Simulation summary

Calculations on triclinic MgS2O7 in P-1, no. 2 with HSE06 yield a mean atomic volume of 13.8 Å³/atom.

Calculations on Sr4Mg4Co3Sn(PO4)8 in P1 with r²SCANh yield a mean atomic volume of 12.0 Å³/atom.

With HSE06, we obtain for orthorhombic indium gallium nitride (InGa2N3) in Cmc21, no. 36 a mean atomic volume of 12.6 Å³/atom.

Calculations on monoclinic In24WAs7Te24 in Cm, no. 8 with r²SCAN+rVV10 yield a mean atomic volume of 33.0 Å³/atom.

With r²SCAN, we obtain for monoclinic WSiO5 in Cc, no. 9 a mean atomic volume of 12.7 Å³/atom.

With r²SCAN, we obtain for rhombohedral samarium silver selenide (SmAg3Se3) in R-3, no. 148 a mean atomic volume of 24.3 Å³/atom.

Calculations on orthorhombic intermetallic YIn5 in Cmmm, no. 65 with r²SCAN yield a mean atomic volume of 25.1 Å³/atom.

With r²SCAN0, we obtain for triclinic Ba3BiMg8(PO4)8 in P-1, no. 2 a mean atomic volume of 14.2 Å³/atom.

As measured, MgCr2O4 (Fd-3m) has a volume of 10.33 Å³/atom (diffraction). With r²SCAN, we obtain for cubic magnesium chromium oxide (MgCr2O4) in Fd-3m, no. 227 a mean atomic volume of 10.3 Å³/atom.

Calculations on tetragonal Cu2MgGeSe4 in I-42m, no. 121 with r²SCAN yield a mean atomic volume of 22.6 Å³/atom.

With r²SCAN, we obtain for triclinic strontium cobalt oxide (Sr18Co12O35) in P1, no. 1 a mean atomic volume of 13.8 Å³/atom.

Calculations on monoclinic intermetallic Ta5W5Mo2 in C2/m, no. 12 with r²SCAN yield a mean atomic volume of 16.6 Å³/atom.

With PBEsol, we obtain for hexagonal copper silicide (Cu5Si) in P-62m, no. 189 a mean atomic volume of 11.4 Å³/atom.

Calculations on hexagonal intermetallic Ca2MgAg3 in P63/mmc, no. 194 with r²SCAN yield a mean atomic volume of 22.7 Å³/atom.

Calculations on hexagonal intermetallic TbRhSn in P-62m, no. 189 with r²SCAN yield a mean atomic volume of 21.0 Å³/atom.

With HSE06, we obtain for monoclinic Cu3POSe3 in Cm, no. 8 a mean atomic volume of 19.4 Å³/atom.

With r²SCAN, we obtain for orthorhombic lutetium tantalum oxide (Lu3TaO7) in C2221, no. 20 a mean atomic volume of 12.8 Å³/atom.

Calculations on MgZn2Se3 in Imm2 with HSE06 yield a mean atomic volume of 24.2 Å³/atom.

With r²SCAN+rVV10, we obtain for tetragonal copper mercury tin sulfide (Cu2HgSnS4) in I-42m, no. 121 a mean atomic volume of 21.0 Å³/atom.

Calculations on orthorhombic cobalt aluminum boride (Co3Al2B2) in Cmmm, no. 65 with r²SCAN+rVV10 yield a mean atomic volume of 9.6 Å³/atom.

With r²SCAN, we obtain for monoclinic cobalt palladium niobium sulfide (Co2PdNb4S12) in C2/m, no. 12 a mean atomic volume of 19.8 Å³/atom.

With r²SCAN+rVV10, we obtain for AcAlO3 in Pm-3m a mean atomic volume of 11.4 Å³/atom.

Calculations on monoclinic AuGe2Si21O48 in C2, no. 5 with PBE0 yield a mean atomic volume of 13.4 Å³/atom.

Experimentally, In2Se3 (P61) has a volume of 28.22 Å³/atom (diffraction). With r²SCAN+rVV10, we obtain for gamma-In2Se3 a mean atomic volume of 28.9 Å³/atom.

With r²SCAN, we obtain for monoclinic tin tantalum niobium oxide (SnTaNbO6) in Cm, no. 8 a mean atomic volume of 14.9 Å³/atom.

In the lab, MgTiO3 (R-3) shows a volume of 10.25 Å³/atom (diffraction). With r²SCAN+U, we obtain for geikielite (MgTiO3) in R-3, no. 148 a mean atomic volume of 10.3 Å³/atom.

When RuS2 (Pa-3) is measured, the volume is 14.72 Å³/atom (diffraction). With r²SCAN, we obtain for laurite (RuS2) a mean atomic volume of 14.9 Å³/atom.

Calculations on monoclinic magnesium zinc sulfide (Mg2ZnS3) in Cc, no. 9 with r²SCAN yield a mean atomic volume of 21.6 Å³/atom.

When CaZrO3 (Pnma) is measured, the volume is 12.87 Å³/atom (diffraction). With r²SCAN+rVV10, we obtain for orthorhombic CaZrO3 in Pnma, no. 62 a mean atomic volume of 12.8 Å³/atom.

Calculations on monoclinic calcium platinum silicide (Ca2Pt2Si) in C2/c, no. 15 with r²SCAN yield a mean atomic volume of 20.6 Å³/atom.

With r²SCAN, we obtain for trigonal radium calcium oxide (RaCa2O3) in P-3m1, no. 164 a mean atomic volume of 16.7 Å³/atom.

In the lab, In2Te3 (F-43m) shows a volume of 35.18 Å³/atom (diffraction). Calculations on Bi2Te3-type In2Te3 with r²SCAN+rVV10 yield a mean atomic volume of 30.9 Å³/atom.